Calculated properties

[PBE] Sr2Pd2Al (space group Immm): calculated electronic band gap = 0.00 eV
[r2SCAN] F6 Hf1 Rb2 (space group P-3m1): density = 4.99 g/cm³, decomposition energy (negative if stable) = -20 meV atom⁻¹, cohesion energy = 5.16 eV/atom
[r2SCAN] CeOs2B2 (space group I4/mmm): net magnetization = 0.00 μB/atom
[learned potential, on a structure that it relaxed and DFT didn't] Rh1 V1 (space group Cmmm), (110) facet: hydrogen adatom adsorption energy Ead predicted by an ML potential on its own relaxed structure = -0.84 eV, nitrogen adatom adsorption energy Ead predicted by an ML potential on its own relaxed structure = -1.38 eV, ΔE_ads(H*) − ΔE_ads(N*) (MLFF energies, MLFF-optimised structures) = 0.54 eV
[r²SCAN+rVV10] Sr2AlAsO6 (space group Fm-3m): E_f = -2.77 eV/atom
[VASP (HSE06 on PBE+U geometries)] AlN:P: defect level above the VBM = 0.9245 eV, base-10 logarithm of the hole capture coefficient = -8.08 cm³/s, radiative electron-capture coefficient Cn = 5.22 10⁻¹³ cm³/s
[r2SCAN] NbNiB (space group Cmcm): atomic volume = 11.1 Å3/atom [experiment: volume = 11.41 Å³/atom (diffraction)]
[our DFT code (r²SCAN)] Nb-doped MoS2 (10^17.6 cm⁻³) grown at 700 °C with an anion share of 0.6: log₁₀ of the hole density in cm⁻³ = 17.33, supersaturation expressed as a chemical potential difference = -1.05 eV
[r²SCAN+rVV10] Br1 Cd1 Cl1 (space group P3m1): net magnetization = 0.00 μB/atom
[HSE06] Na1 S2 Y1 (space group R-3m): calculated electronic band gap = 3.27 eV [experiment: Na1 S2 Y1 (R-3m): band gap = 4.01 eV (doped, band edge in photoluminescence excitation)]
[VASP (PBEsol, Makov-Payne)] four-coordinate vacancy next to La in HfO2 (Δμ(O) = −1 eV) (remark: Fermi level 2 eV below the conduction edge): defect formation energy (DFE) = 4.23 eV
[DD-r²SCANH with spin-orbit coupling] F4 Na1 Sb1 (space group Cmm2): calculated electronic band gap = 7.12 eV
[PBE] TaIr (space group P4/mmm): E_f = -0.60 eV/atom
[learned potential, on a structure that it relaxed and DFT didn't] NiPdBi2 (space group P-3m1), (20-21) surface: hydrogen adatom adsorption energy Ead predicted by an ML potential on its own relaxed structure = -0.29 eV, oxygen adatom adsorption energy Ead predicted by an ML potential on its own relaxed structure = 1.57 eV, ΔE_ads(H*) − ΔE_ads(O*) (MLFF energies, MLFF-optimised structures) = -1.87 eV
[HSE06] Cu2 Se3 Si1 (space group Cc): calculated electronic band gap = 1.45 eV
[r2SCAN] As6 O25 Si4 Sn1 (space group R-3), neutral oxygen monovacancy (VO), μ_O at the O-rich limit: formation enthalpy = 2.21 eV